| formula | symmetry | functional | compression modulus [GPa] | measured |
|---|---|---|---|---|
| Hf3 O8 Zr1 | No. 71 | SevenNet-0 (machine-learned potential) | 192 | - |
| Cd3 S3 Se1 Te1 Zn2 | No. 1 | PET-OMAD-S (machine-learned potential) | 58 | - |
| Co1 Fe1 Ni1 | No. 44 | MACE-MPA-0 (machine-learned potential) | 172 | Co1 Fe1 Ni1 (alloy, Fm-3m): bulk modulus 177 GPa (from single-crystal sound velocities) |
| TiPtSi2 | Pmc21 | PBE | 148 | - |
| Al10 Ga1 In1 N12 | No. 12 | PBEsol | 250 | - |
| Al1 As1 Ga1 Sb1 | No. 156 | LDA | 65 | - |
| Co1 Fe2 Ni3 Pt2 | No. 12 | MACE-MPA-0 (machine-learned potential) | 210 | - |
| C3 Cd1 Mg2 N6 | No. 12 | PBEsol | 101 | - |